First-principles data

DFT-HSE06 gives NbAu7 (space group Fm-3m, no. 225) (remark: without LO-TO splitting) a highest optical phonon frequency at Γ of 152 cm-1.

DFT (LDA) predicts that oxammite (C2H10N2O5) (at 2 GPa) (remark: doubtful) has a hole eff. mass (directional harmonic avg.) of 4.045 m_0.

PBEsol+DMFT gives Fe3Sn2 (space group R-3m, no. 166) (at 3 GPa) a largest paramagnetic-state d-shell local moment at long times of 1.420 Bohr magnetons, a largest instantaneous d-shell magnetic moment of 2.133 Bohr magnetons and an effective mass enhancement of 3.456.

DFT-PBEsol predicts that Ga6AlN2As5 (space group Cm, no. 8) (-2.4% uniaxial strain along [010]) has a cell volume per atom of 18.6 Å^3/atom.

SevenNet-l3i5+D3(BJ) (machine-learned potential) gives LuNbO4 (space group I4_1/amd, no. 141) a compression modulus of 135 GPa.

DFT-HSE06 predicts that TbInS2 (space group R-3m, no. 166) has a magnetic moment of 1.50 μ_B/atom.

rev-vdW-DF2 gives ordered Sb2AsTe0.5S1.5 (space group Cm, no. 8) (+1.6% uniaxial strain along [010]) a cell volume per atom of 26.0 Å^3/atom.

DFT-r2SCAN predicts that Cr2TiW2N5 (space group P-6m2, no. 187) (P-6m2 order with 10% unlike pairs) (remark: doubtful: it includes the strain energy of another functional's geometry) has an energy relative to the P3m1 ordering with 10% unlike pairs of 0.598 meV per atom.

GLLB-SC gives BaSr3Zr4O12 (space group P-42m) (+1% biaxial strain in the (001) plane) (remark: doubtful) a hole eff. mass (directional harmonic avg.) of 2.853 m_0.

DFT-r2SCAN gives V5AlC2 (space group P-6m2) a density of states within about 0.2 eV of the Fermi energy of 0.859 states/eV per atom.

OFR2 predicts that RuIrO4 (space group Cmmm) (+3% uniaxial strain along [010]) has a cell volume per atom of 10.7 Å^3/atom.

GAM predicts that C26H34N4 (space group P-1) (remark: doubtful) has a CBM effective mass of 2.74 m_0.

DFT-PBEsol predicts that InCuTiCl6 (space group P312) (-0.75% biaxial strain in the (0001) plane) has a total energy per atom referenced to zero strain of 0.375 meV per atom and a mean in-plane stress (negative in compression) of -0.283 GPa.

r²SCAN+SOC gives rutile IrO2 a cell volume per atom of 10.7 Å^3/atom. Experimentally, it has a volume of 10.68 Å³/atom (diffraction).

DFT-PBEsol predicts that SnB2TiO6 (space group R-3) has a calculated smallest direct gap of 2.064 eV.

PET-OMat-S (machine-learned potential) gives Ba2PdS (space group Fd-3m, no. 227) a heat of formation of -1.21 eV atom⁻¹.

DFT-HSE06 gives TiRu4Ge3 (space group Pmmm, no. 47) (remark: doubtful: it includes the strain energy of another functional's geometry) a heat of formation of -0.63 eV atom⁻¹.

DFT-r2SCAN gives SrPtO3 (space group P6_322, no. 182) (on the lattice of CaPtO3) (remark: doubtful) a CBM effective mass of 1.89 m_0.

rVV10 predicts that PbWS2Se2 (space group C2/m, no. 12) has a cell volume per atom of 25.1 Å^3/atom.

DFT-r2SCAN predicts that TiNiCu4Al2 (space group Pmmm) has a density of states within about 0.2 eV of the Fermi energy of 0.556 states/eV per atom.

DFT-HSE06 gives Cu2CdSnSe4 (space group Aem2, no. 39) a calculated electronic band gap of 0.00 eV. In experiments on Cu2CdSnSe4 (I-42m), the band gap is 0.89 eV.

EAM (force field) predicts that Pt4AuCu5 (space group P4/mmm) has a lowest zone-center optical phonon frequency (negative if imaginary) of 37.09 cm-1.

DFT-HSE06 predicts that Y3Zn2Ga (space group P-3m1, no. 164) (+2.4% biaxial strain in the (0001) plane) has a cell volume per atom of 23.9 Å^3/atom.

DFT-PBEsol predicts that ScMnRuGe2 (space group I-4m2, no. 119) has a density of 7.199 g/cm³, an average nearest-neighbor distance of 2.530 angstrom, a unit cell dimension a of 3.900 angstrom, a cell parameter along the c axis of 10.50 angstrom and an average nearest-neighbor distance at the 16-coordinate Sc site of 3.140 angstrom.